Calculated properties

Compound  Space group  System  Method  Remark  Calculated band gap [eV]  experiment
Sb2Te3  R-3m  sheet, 3 layers  DFT-LDA  -  0.22  bulk Sb2Te3 (layered quintuple-layer structure, R-3m): band gap 0.2 eV (scanning tunneling spectroscopy)
InGa2Al2Sb5  R3m  (11-20) surface, 8.9 Å film  HSEsol  -  1.24  -
SnCdSSe  R3m  two-dimensional crystal, 1L  rev-vdW-DF2  -  1.00  -
Li8SbAsV2O12  C2  -  AM05+U  not the ground state  1.71  -
TiS₂  P6₃/mmc  -  rev-vdW-DF2  -  0.00  TiS2 (P-3m1): band gap 0.3 eV (give or take 0.1, an indirect gap, at an unstated temperature, by angle-resolved photoemission, on a nearly stoichiometric sample)
PdSeS  Pca2₁  (100) face, 11.5 Å thick  HSE06 hybrid DFT  -  0.58  bulk PdSeS (alloy, Pbca): band gap 0.65 eV
zinc-blende CdO  -  -  r2SCAN+D4  doubtful: so small a gap may close between the k-points  0.05  CdO (Fm-3m): optical gap 2.1 eV (mostly optical gaps, may exceed electronic gap)
BNbS₄  I4₁/amd  -  PBE0@PBE  -  2.02  -
CaHfO₂F₂  R3m  -  GGA-PBE  -  4.69  -
Mo₂ReS₅Se  -  two-dimensional crystal  WC  -  0.00  -
TiNbSi₄  Pmma  (100) face, 5.4 Å thick  DFT-LDA  -  0.00  -
GaAs  -  (110) face, 16.0 Å thick  GGA-PBEsol  -  0.83  bulk GaAs (F-43m): band gap 1.42 eV (300 K, bulk)